Computed values

According to r²SCAN, Al1 In1 N2 (Pna2₁) has a hydrostatic piezoelectric coefficient dh of 0.0 pC/N, a minimum principal converse piezoelectric coefficient d with the field along the polar axis of -2.8 pC/N, a largest shear piezoelectric strain constant of 7.4 pC/N and a max. thickness-shear k² of 5.6 %.
At the r²SCAN level, Al2 Ca1 Ga2 (I4/mmm) shows an average volume per atom of 20 Å^3/atom. In the lab, it shows a volume of 20.16 Å³/atom (diffraction).